Simulation summary

Calculations on Al₂BeC₂ (space group P6₃/mmc) with HSE06 with spin-orbit coupling yield a theoretical band gap of 0.65 eV.
Calculations on Ta₃ScO₉ (space group Pmc2₁) with r²SCAN yield a theoretical band gap of 3.94 eV.
Calculations on a neutral Ti-site vacancy in AlPd₅Ni₄Ti₂ (space group P4/mmm) with r²SCAN yield a net moment change per monovacancy (ΔM_vac) of 3.99 μB.
Calculations on the (001) face of Al₆W₂₄BaB₂₄ (space group P4̄2m) with r²SCAN yield a work function of 1.76 eV.
Calculations on the (001) face of Nb₄Ba₂O₇ (space group I4/mmm) with r²SCAN yield a work function of 1.06 eV.
Calculations on the (311) face of Be₂Mo (space group Fd3̄m) with GGA-PBEsol yield a specific surface energy of 3.39 J m-2.
Calculations on ZnPtO2 (space group P42/mmc) with r²SCAN yield an atomic volume of 12.4 Å³/atom.
Calculations on the (1̄11) face of V₅Se₈ (space group P1̄) with GGA-PBEsol (remark: perhaps lowered by a distortion) yield a specific surface energy of 0.63 J m-2.
With r²SCAN, we obtain for the (001) surface of Ru5Al8 (space group I4/mmm) (slab: large) a DFT-r2SCAN adsorption energy of atomic fluorine of -1.96 eV.
With GGA-PBEsol, we obtain for Sc₄YSbAs₄ (space group I4/m) a ΔH_f of -1.32 eV atom⁻¹.
Calculations on the (224̄1) face of CuNi₇Ge₂Si₂ (space group P6̄2m) with r²SCAN yield a DFT-r2SCAN adsorption energy of atomic hydrogen of -0.79 eV.
With r²SCANh, we obtain for BaNb₂O₆ (barium metaniobate) (space group Pbam) an atomic volume of 13.8 Å³/atom. In experiments on BaNb2O6 (P21/c), the volume is 13.86 Å³/atom (diffraction).
Calculations on Ca3PoO6 (space group R-3) with derived from HSE06, and from the study of self-trapping (r²SCAN, with the carrier's self-interaction removed), with any spin-orbit correction yield a theoretical self-trapped electron level above the VBM (any SOC correction included in the gap) of 1.69 eV.
Calculations on the (001) surface of Ti5AlGeSi8 (space group I41/a) with r²SCAN (remark: on (001), next to Si and Ti, at a higher saddle than the lowest, with the bond at 1.23 Å) yield a r2SCAN transition-state energy for N₂ dissociation of 1.210 eV.
With r²SCAN, we obtain for Pt₂LaBaSi₆ (space group P4mm) a magnetic moment of 0.00 μB/atom.
With r²SCAN, we obtain for WO₃ (tungstia) (space group P6mm) an atomic volume of 15.2 Å³/atom. When WO3 (P21/c) is measured, the volume is 13.22 Å³/atom (diffraction).
Calculations on HfScCs₂O₃N (space group P2₁/m) with r²SCAN+rVV10 yield a mass per unit volume of 5.98 g/cm³, an energy relative to the most stable decomposition products of 52 meV atom⁻¹ and a cohesion energy of 5.81 eV atom⁻¹.
Calculations on Sc₄RbS₆ (space group P2/m) with r²SCAN yield a ΔH_f of -2.12 eV atom⁻¹.
Calculations on HfNb₄C₃NH (space group Cm) with r²SCAN yield a mass per unit volume of 8.93 g/cm³, an energy relative to the most stable decomposition products of 50 meV atom⁻¹, a cohesion energy of 7.05 eV atom⁻¹ and a density of states at the Fermi energy of 0.26 per eV per atom.
With r²SCAN, we obtain for BeGa2Si2O8 (space group I41/acd) a K_0 of 211 GPa.
Calculations on InBe₂AgTe₄ (space group I4̄) with r²SCAN+rVV10 yield a magnetic moment of 0.00 μB/atom.
With GGA-PBEsol, we obtain for Ti₄LiS₈ (space group F4̄3m) a K_0 of 58 GPa.
With r²SCAN+rVV10, we obtain for GeSiS₃ (space group P2₁/c) a ΔH_f of -0.55 eV atom⁻¹.
Calculations on ordered Cs₀.₅Rb₀.₅Te (space group Pmc2₁) with r²SCAN+rVV10 yield a K_0 of 16 GPa.